Computed values

Compound; Symmetry; Case; experiment; Theory; Remark; Result
LiNbO3-type lithium tantalate; -; zinc replacing tantalum (Zn_Ta), on 1 of 8 sublattice sites; -; LDA+U; -; "net spin moment of the cell 3 μB; largest spin moment on one atom 0.725 μB"
MgYZn; P-62m; (10-10) facet, 19.3 Å thick; -; BLYP; -; calculated band gap 0.0 eV
Ca₂Rh₂Sb; C2/c; -; -; r²SCAN; -; density of states within about 0.2 eV of the Fermi level 0.293 states/eV per atom
Al₂MoO₆; P4₂/mnm; (001) facet, 8.6 Å thick; -; HSE06; -; ionization energy 6.3 eV
Ru7Co5; P3m1; Fe substituting for Ru (site 5 of 7), 4.76% Fe; -; optPBE-vdW; not the ground state; "density of states within about 0.4 eV of the Fermi level 1.150 states/eV per atom; spin polarisation near the Fermi level -10.96 %; net spin moment of the cell 20.18 μB; largest spin moment on one atom 1.784 μB"
Ag₂GeS₃; Cmc2₁; bromine replacing sulfur (Br_S) (next to 1 Ge), on 1 of 24 sublattice sites; undoped Ag2GeS3 (Cmc21): band gap = 1.98 eV (optical absorption edge); r2SCAN+SOC; doubtful: a missing or small moment may come from starting with too little spin, or none; "calculated widest gap near the Fermi level 0.563 eV; calculated gap between filled and empty levels 0.000 eV"
Mg₅Pt₃; I4/mcm; (101) facet, 4.7 Å thick; -; HSE06; doubtful: it includes the strain energy of another functional's geometry; surface energy 1.1 J/m2
hexagonal gallium(II) telluride; P6₃/mmc; beryllium replacing tellurium (Be_Te), 6.25% Be substitution; -; rVV10; -; density of states within about 0.4 eV of the Fermi level 0.215 states/eV per atom
SrNiSi₂; -; (11-20) thin film, around 10 Å in thickness, indices relative to the ordered structure's axes, outermost Ni exchanged for Ir; -; PBEsol; -; density of states within about 0.2 eV of the Fermi level 0.453 states/eV per atom
Sr₄IrO₆; R-3c; hydrogen replacing oxygen (H_O), on 1 of 24 sublattice sites; -; LDA; -; "calculated widest gap near the Fermi level 1.575 eV; calculated gap between filled and empty levels 0.000 eV"
WHfTe₃S; Cm; -; -; r2SCAN+rVV10; -; bulk modulus 32 GPa
Pb₂SeTe; Pmmn; iodine replacing tellurium (I_Te), on 1 of 8 sublattice sites; -; WC; -; substitution energy -0.4 eV
BaAgCrTe3; P21/m; -; -; r²SCAN; doubtful: it includes the strain energy of another functional's geometry; formation energy -0.9 eV/atom
Y₂CoZn; Fm-3m; neutral antisite cobalt on the zinc sublattice (Co_Zn), periodic cell with 32 atoms; -; PBEsol+DMFT; -; "largest lasting moment of a d shell in the paramagnet 0.578 μB; largest instantaneous moment of a d shell 1.541 μB"
InGaSeTe; P6₃mc; 2D form, 2 monolayers; -; LDA; doubtful; electron affinity 4.9 eV
Bi₂OS₂; Cmme; silicon replacing sulfur (Si_S) (4-fold site), on 1 of 12 sublattice sites; -; r2SCAN+D3(BJ); doubtful: the moment doesn't fit the electron count, so bands are partly filled on this k-mesh; "net spin moment of the cell 1.375 μB; largest spin moment on one atom 0.510 μB"
Ca₃Zn; Cmcm; hafnium replacing calcium (Hf_Ca) (6-fold site), on 1 of 18 sublattice sites; -; HSE06; doubtful; substitution energy 1.6 eV
LaY₄Al₂; R-3m; (10-11) facet, 9.0 Å thick; -; PBEsol; -; density of states within about 0.2 eV of the Fermi level 1.186 states/eV per atom
CsKAu₂; P4/mmm; -; -; AM05; -; energy of mixing from CsAu and KAu in the Pm-3m structure 24.06 meV/atom
IrCo; R-3m; (10-11) facet, 9.1 Å thick; -; HSE06; doubtful: the cells may differ in a second way, such as a distortion that only some of them made, so their differences needn't come from the stated change; "density of states within about 0.2 eV of the Fermi level 0.439 states/eV per atom; spin polarisation near the Fermi level -1.93 %; largest spin moment on one atom 2.231 μB"
Hf₂Zr₂TaS₁₀; P-3m1; neutral zirconium-site vacancy (V_Zr), 45-atom host supercell, chemical potentials taken from the elemental phases; -; optB88-vdW; doubtful: it includes the strain energy of another functional's geometry; formation energy 9.2 eV
CaMg6In4; P-6m2; -; -; HSE06; -; density of states within about 0.4 eV of the Fermi level 0.317 states/eV per atom
Ga₂Al₃As₃Sb₂; Imm2; (100) facet, 8.3 Å thick; -; HSE06; -; calculated band gap 1.3 eV
Sc₃ZrSn₂N₂; P3m1; -; -; r2SCAN+SOC; -; density of states within about 0.4 eV of the Fermi level 0.377 states/eV per atom
double perovskite Sr₂LuBiO₆; -; (010) facet, 11.9 Å thick; -; r²SCAN; -; surface energy 1.3 J/m2
Hf₂InTe₄; P2/m; -; -; BEEF-vdW; -; density of states within about 0.4 eV of the Fermi level 0.451 states/eV per atom
PdPt₂Zn₂O₈; C2; -; -; r²SCAN; -; "density 8.364 g/cm³; mean distance to the nearest neighbour 1.995 Å; lattice constant a 9.632 Å; lattice constant b 5.982 Å; lattice constant c 5.305 Å; β of the conventional cell 101.1 °"
BaCaGe; Pnma; -; -; r²SCAN; -; formation energy -0.7 eV/atom
MgNi₂Al; P4/mmm; (110) facet, 4.1 Å thick; -; HSEsol; doubtful: it includes the strain energy of another functional's geometry; surface energy 1.7 J/m2
Sr₂Pt₃Ga₄Sn; P-4m2; potassium replacing strontium (K_Sr), on 1 of 8 sublattice sites; -; PET-OMat-S (machine-learned potential); -; substitution energy 1.6 eV
FeCo₃Ni₂; P3m1; (11-20) facet, 7.4 Å thick; -; PBEsol; -; work function 4.4 eV
In8Te3Se2S3; Cm; -; -; r²SCAN; -; density of states within about 0.4 eV of the Fermi level 0.363 states/eV per atom